Simulation summary

w-BN (P63mc), +3% uniaxial strain along [0001]; DFT-LDA (remark: without LO-TO splitting); highest Γ-point phonon frequency 1114 cm^-1 [measured: unstrained BN (hexagonal, AA' stacking, P63/mmc): highest zone-centre phonon = 1367 cm⁻¹ (infrared spectroscopy)]
Ca₄BiI₅ (I4/mmm); PBE+D3(BJ); calculated density 4.083 g/cm³; mean nearest-neighbour (NN) spacing 3.108 Å; lattice parameter a 6.261 Å; unit-cell parameter c 20.83 Å; mean bond length between the Bi site and its 6 nearest neighbours 3.104 Å
cubic BaZrO3 (Pm-3m), at 12 GPa; DFT (PBE); lattice parameter a 4.135 Å; calculated density 6.494 g/cm³; mean nearest-neighbour (NN) spacing 2.239 Å; shortest bond length from O to its first coordination sphere 2.068 Å; d_max from O to its first coordination shell 2.068 Å; change in cell volume -6.643 % [measured: BaZrO3 (cubic perovskite, Pm-3m) at ambient pressure: a = 4.193 Å; BaZrO3 (cubic, Pm-3m) at ambient pressure: density = 6.26 g/cm³ (theoretical density)]
Ta₂S₅ (Cmmm); WC; average DOS within approximately ±0.2 eV of the Fermi level 0.564 states/eV per atom
Ba₂YGaTe₅ (Cmc2₁), -3.6% [001] uniaxial strain; CHGNet 0.3.0+D3(BJ) (machine-learned potential); strain energy 1.179 meV per atom; uniaxial stress (tension positive) -0.287 GPa
K2TaNbO6 (P4mm); DFT (PBE); theoretical band gap 1.6 eV [measured: KTa0.5Nb0.5O3 (alloy): band gap = 3.6 eV]
L12 PdCu3 (Pm-3m), +1% biaxial strain in the (001) plane; DFT-LDA; theoretical band gap 0.0 eV [measured: unstrained PdCu3 (Fm-3m): band gap = 0 eV (a metal, no gap)]
ordered InP₀.₅Sb₀.₅ (P3m1), ordering with P3m1 symmetry, 38% of pairs unlike; PET-OMat-S (machine-learned potential); isotropic shear modulus μ (Hill approximation) 19.81 GPa; VRH Young's modulus 51.61 GPa; second-order elastic constant C11 71.24 GPa; second-order elastic constant C12 33.27 GPa; second-order elastic constant C13 23.35 GPa; second-order elastic constant C33 90.41 GPa